Simulation summary

compound & symmetry & case & measured & theory & remark & result \\
\hline
Ga3 Ge1 Ni4 & R3 & neutral gallium on the nickel site (Ga$_{Ni}$) (next to 6 Ga, 1 Ge and 6 Ni), relative to the pure elements, supercell of 32 atoms & - & MACE-MPA-0 (machine-learned potential) & - & E$_f$ 1.63 eV \\
ordered Mg$_{0.5}$Cd$_{0.5}$S & Pna2$_1$ & (010) facet, 12.2 Å thick film & - & PBEsol & - & calculated E$_g$ (direct) 2.455 eV \\
Al3 Ga2 Ni1 Sc3 & P31m & cadmium on the gallium site (Cd$_{Ga}$), 1/6 substitution & - & r2SCAN & - & density of states within about 0.4 eV of the Fermi energy 0.328 states/eV per atom \\
MnNiSe2 & P-3m1 & - & - & PBEsol+SOC & doubtful & density of states within about 0.2 eV of the Fermi energy 0.329 states/eV per atom; largest atomic spin magnetic moment 3.946 Bohr magnetons; magnitude of the largest atomic orbital magnetic moment 0.083 Bohr magnetons \\
Si2GeSn & P3m1 & Sb substituting for Sn (next to 3 Ge and 1 Si), 1 in 12 & - & r2SCAN & doubtful & energy of substitution 0.49 eV \\
Pt2 Si3 & P6$_3$/mmc & tungsten on the silicon site (W$_{Si}$) (4-fold site), 1/18 substitution & - & LDA & - & density of states within about 0.4 eV of the Fermi energy 0.338 states/eV per atom \\
FeCo6Ga5 & Cmmm & (010) surface, 12.1 Å film & - & r2SCAN & - & magnetic moment per atom 0.61 μB/atom \\
Al2 Hf6 N1 & Fm-3m & (111) facet, 15.0 Å thick film & - & r2SCAN+SOC & - & vacuum work function 4.26 eV \\
Ti3Ge & Cmcm & (010) surface, 9.1 Å film & - & HSE06 & - & vacuum work function 4.52 eV \\
ordered GaP$_{0.25}$As$_{0.75}$ & Cm & neutral arsenic on the gallium site (As$_{Ga}$) (site 1 of 8), relative to the pure elements, supercell of 32 atoms & - & PET-OMat-S (machine-learned potential) & - & E$_f$ 1.85 eV \\
Fr4 O5 Te1 & I4 & tantalum on the tellurium site (Ta$_{Te}$), 1/4 substitution & - & PBEsol & doubtful: the cell's symmetry or starting geometry may have kept it from a lower structure & largest atomic spin magnetic moment 0.234 Bohr magnetons \\
BaZrO$_3$ (barium zirconium oxide) & Imma & scandium on the zirconium site (Sc$_{Zr}$), 1/8 substitution & undoped BaZrO3 (Pm-3m): band gap 4.97 eV (powder, 295 K, diffuse reflectance) & HSE06 & - & calculated max. energy gap near E$_F$ 4.663 eV; calculated energy gap between occupied and unoccupied states 0.000 eV; largest atomic spin magnetic moment 0.086 Bohr magnetons \\
Al1 Co1 La2 O6 & R-3 & - & - & HSE06 & - & calculated E$_g$ (direct) 4.058 eV; hole effective mass m$_h$* harmonically averaged over directions 2.441 m0 \\
C1 Ge7 Si8 & Pm & aluminum on the silicon site (Al$_{Si}$) (site 3 of 8), 1/16 substitution & - & GFN1-xTB (tight binding) & - & density of states within about 0.4 eV of the Fermi energy 0.225 states/eV per atom \\
CaMg5La2 & I4/mmm & (100) surface, 5.0 Å film & - & HSE06 & doubtful: it includes the strain energy of another functional's geometry & surface energy γ 0.66 J m⁻² \\
As1 Sc1 Y1 & P4/nmm & - & - & PET-MAD-S 1.6 (machine-learned potential) & - & ΔH$_f$ -1.17 eV atom⁻¹ \\
Sc2AgGa & Fm-3m & neutral Sc-on-Ga antisite, 32-atom cell & - & r2SCAN+SOC & - & density of states within about 0.4 eV of the Fermi energy 0.924 states/eV per atom \\
Ba2 In1 Sr1 & P1 & - & - & HSEsol & - & density of states within about 0.4 eV of the Fermi energy 0.952 states/eV per atom \\
Hf1 Ni6 Sb1 & P4/mmm & - & - & r2SCAN+rVV10 & - & density of states within about 0.4 eV of the Fermi energy 0.520 states/eV per atom \\
GaTaO$_4$ (gallium orthotantalate) & Cmmm & fluorine on the oxygen site (F$_{O}$) (next to 1 Ga and 2 Ta), 1/16 substitution & - & rMS-RPBEl & doubtful: it includes the strain energy of another functional's geometry & energy of substitution 0.25 eV \\
Ag6 Au5 Ga1 & Immm & (001) facet, 11.9 Å thick film & - & LDA & - & vacuum work function 5.00 eV \\
Ca5 Mg4 Y1 & P4/mmm & neutral yttrium vacancy (V$_{Y}$), simulation box of 40 atoms & - & r2SCAN & - & density of states within about 0.4 eV of the Fermi energy 0.952 states/eV per atom \\
Mn3 Rh2 Se8 & C2/m & cobalt on the rhodium site (Co$_{Rh}$), 1/4 substitution & - & PBEsol & not the ground state & density of states within about 0.4 eV of the Fermi energy 0.527 states/eV per atom; spin polarisation of the electronic states near the Fermi level -13.00 %; net spin magnetic moment per cell 21.35 Bohr magnetons; largest atomic spin magnetic moment 4.074 Bohr magnetons \\
Ga1 In5 P4 Sb2 & C222 & neutral antimony on the indium site (Sb$_{In}$) (site 1 of 3), simulation box of 24 atoms & - & HSE06 & - & calculated energy gap between occupied and unoccupied states 0.000 eV \\
L12 TiIr$_3$ & Pm-3m & platinum on the titanium site (Pt$_{Ti}$), 1/8 substitution & - & PBEsol & - & energy of substitution 3.56 eV \\
Cd2 S3 Se3 Zn4 & P3m1 & neutral sulfur vacancy (V$_{S}$) (site 3 of 3), relative to the pure elements, supercell of 48 atoms & - & r2SCAN & - & E$_f$ 3.98 eV \\
Cd2 Mg1 S1 Se2 & Imm2 & (100) facet, 12.6 Å thick film & - & vdW-DF & - & E$_{vac}$ − E$_{VBM}$ 6.03 eV \\
Mg2 Pb2 S5 Sn1 & R-3m & (11-20) facet, 5.9 Å thick film & - & HSE06 & - & E$_{vac}$ − E$_{VBM}$ 4.35 eV \\
As$_2$S$_5$ (diarsenic pentasulfide) & Fdd2 & chlorine on the sulfur site (Cl$_{S}$) (next to 2 As), 1/30 substitution & - & PBEsol & - & energy of substitution 0.29 eV \\
ordered CaMg$_5$Al$_{1.5}$Ga$_{0.5}$ & C2 & - & - & BEEF-vdW & doubtful: it includes the strain energy of another functional's geometry & formation energy referenced to the Immm phases of CaMg$_5$Ga$_2$ and CaMg$_5$Al$_2$ 10.38 meV/atom \\
Cs2 I4 Mg1 & I4/mmm & - & - & vdW-DF2 & - & ΔH$_f$ -1.65 eV atom⁻¹ \\
La1 Ni1 Zn1 & P-62m & - & - & LAK & - & density of states within about 0.4 eV of the Fermi energy 0.654 states/eV per atom \\